Q: What does PET-OMat-S (machine-learned potential) give for monoclinic P$_{3}$AsS$_{6}$ (P2$_{1}$/m) (remark: doubtful: it includes the strain energy of another functional's geometry)?
A: The formation energy from the elements is -0.01 eV/atom.

Task: estimate the DFT-r2SCAN result for tetragonal Y$_{2}$Pt$_{2}$In (P4/mbm) ((001) in-plane biaxial strain of +3%, no out-of-plane cell relaxation).
Answer: strain energy per atom 27.52 meV/atom and average of the two in-plane principal stresses (tension taken as positive) 6.258 GPa

Task: estimate the DFT-PBEsol result for tetragonal AgAlSiO$_{4}$ (I$\bar{4}$).
Answer: lowest optical-branch frequency at the BZ center (negative for an imaginary mode) 76.11 1/cm, average electronic part of the relative permittivity 3.077, directionally averaged long-wavelength refractive index 1.754 and birefringence (n$_{e}$ − n$_{o}$) -0.004

Task: estimate the DFT-PBEsol result for tetragonal Ru$_{2}$CuAl$_{4}$ (I4/mmm) (remark: without LO-TO splitting).
Answer: maximum zone-center phonon frequency (no LO-TO splitting) 377 1/cm

Q: What does AM05 give for tetragonal RbMg$_{4}$PAs$_{2}$ (P4/mmm)?
A: The volume per atom is 25.6 Å3/atom.

Q: What does r²SCAN+D3(BJ) give for cubic Xe (Im$\bar{3}$m)?
A: The volume per atom is 62.9 Å3/atom.

Q: What does PET-OMAD-S (machine-learned potential) give for monoclinic ordered Y$_{2}$Sn$_{0.5}$Ge$_{0.5}$Se (P2/m)?
A: The isotropic shear modulus μ (Hill approximation) is 34.17 GPa, the Hill-averaged Young's modulus is 87.58 GPa, the isotropic Poisson ratio (VRH) is 0.281, the polycrystalline longitudinal sound velocity is 4.390 km/s, the transverse sound velocity v$_{t}$ of the polycrystalline aggregate is 2.421 km/s and the elastic Debye temperature θ$_{D}$ is 274.4 K.

Task: estimate the DFT-PBEsol result for triclinic ordered AgSn$_{1.5}$Ge$_{0.5}$As$_{3}$ (P1).
Answer: formation energy from the elements 0.03 eV/atom

Q: What does DFT (LDA) give for monoclinic PtNb$_{2}$Se$_{6}$ (C2/m)?
A: The density of states N(E) averaged over approximately E$_{F}$ ± 0.2 eV is 0.203 states/eV per atom.

Task: estimate the DFT-PBEsol result for trigonal Nb$_{3}$CrAl$_{2}$B$_{2}$ (P3m1) (same cell size and shape as Nb$_{3}$CrAl$_{2}$C$_{2}$).
Answer: bulk modulus B$_{0}$ 200 GPa

Task: estimate the r²SCAN0 result for orthorhombic SrHgGeSe$_{4}$ (Ama2) (under 3 GPa).
Answer: computed energy gap 2.79 eV
Experimentally, SrHgGeSe4 (Ama2) at ambient pressure has a band gap of 2.42 eV (powder).

Task: estimate the DFT-r2SCAN result for tetragonal Hf$_{5}$Sb$_{4}$ (I4/m).
Answer: formation energy from the elements -0.49 eV/atom